First-principles data

Crystal & Space group & System & Theory & Remark & Result & lab value \\
\hline
(001) InHBr surface & C2/m & 13.4 Å slab & PBEsol & - & electron affinity 3.0 eV & - \\
Zn2AlNO2 & Cmc21 & (100) surface, 14.2 Å film & PBEsol+D3(BJ) & doubtful: it includes the strain energy of another functional's geometry & surface energy 1.4 J/m² & - \\
SrPdAgAs2 & P4/nmm & - & r²SCAN & - & volume 21 Å³ per atom & - \\
Sc$_{5}$Pd$_{2}$As & Fmmm & neutral Sc self-interstitial, 32-atom supercell, elemental reference states & r2SCAN+SOC & doubtful: it includes the strain energy of another functional's geometry & formation energy 3.1 eV & - \\
(10-10) Au$_{5}$Al surface & P-62m & 12.9 Å slab & HSE06 & doubtful: it includes the strain energy of another functional's geometry & surface energy 1.0 J/m² & - \\
Ca$_{2}$AuGa & P4/mmm & neutral Ga vacancy, 32-atom supercell, elemental reference states & r²SCAN & doubtful & formation energy 0.9 eV & - \\
Y$_{4}$PtIn$_{3}$ & P4/mmm & Pt-site Au, on 1 of 4 sublattice sites & PBEsol & doubtful & substitution energy 0.6 eV & - \\
CoPtNi$_{2}$ & P4/mmm & neutral Pt vacancy, 32-atom supercell, elemental reference states & PBEsol & - & formation energy 2.3 eV & - \\
TaW$_{2}$S$_{6}$ & Cm & two-dimensional structure, 1L nanosheet & r2SCAN+D3(BJ) & - & formation energy -1.0 eV per atom & - \\
CaBiS2Cl & C2/m & Ge substituting for Bi, 1 in 6 & r²SCAN & - & substitution energy 1.2 eV & - \\
(010) MnSbSe$_{2}$Br surface & Pnma & 7.9 Å slab & LDA & not the ground state & ionization energy 5.3 eV & - \\
Zr2MoN3 & C2/m & neutral Mo vacancy, 36-atom cell, from the pure elements & HSE06 & doubtful: it includes the strain energy of another functional's geometry & formation energy 1.4 eV & - \\
(101) Zr$_{8}$Au surface & I4/mmm & 11.6 Å slab & r²SCAN & - & mean distance to the nearest neighbour 2.940 Å; distance between the film's outermost nuclei 10.44 Å; shortest distance between two atoms 2.823 Å & - \\
(100) BiTeS$_{2}$O surface & P4/nmm & 11.8 Å slab & HSE06 & doubtful: it includes the strain energy of another functional's geometry & surface energy 0.3 J/m² & - \\
Ca3LaGe2 & Pmc21 & - & PET-MAD-S 1.6 (machine-learned potential) & without LO-TO splitting & highest zone-center phonon 217 cm⁻¹ & - \\
(100) TaAsO$_{5}$ surface & P4/n & 16.6 Å slab & PBEsol & - & surface energy 1.2 J/m² & - \\
BaAu2In & R-3m & Sr substituting for Ba, 1 in 8 & optB88-vdW & - & density of states within about 0.4 eV of the Fermi level 0.529 states/eV per atom & - \\
L12 ZrPt3 & Pm-3m & (111) surface, 6.9 Å film & PBEsol & - & work function 5.1 eV & - \\
(001) Pt$_{2}$Cu surface & Pnma & 4.1 Å slab & PBEsol & - & work function 5.2 eV & - \\
InGaS$_{3}$ & P6$_{1}$ & In-site Pb, on 1 of 6 sublattice sites & MS-PBEl & - & calculated widest gap near the Fermi level 1.738 eV; calculated gap between filled and empty levels 0.000 eV & undoped InGaS3 (P61): band gap = 2.73 eV (imaging spectroscopic ellipsometry) \\
(0001) Ca$_{3}$Sn surface & P6$_{3}$/mmc & 5.6 Å slab & optB88-vdW & - & work function 3.1 eV & - \\
MgZn5SSe5 & Pm & - & HSE06 & - & lattice constant a 6.983 Å; lattice constant b 4.024 Å; lattice constant c 9.865 Å & - \\
(001) AgAl surface & Fd-3m & 8.0 Å slab & HSE06 & - & calculated band gap 0.0 eV & - \\
In$_{3}$Ga$_{2}$AlN$_{6}$ & P2 & neutral N vacancy (next to 2 Ga and 2 In), 24-atom supercell, elemental reference states & HSE06 & doubtful: it includes the strain energy of another functional's geometry & formation energy 2.6 eV & - \\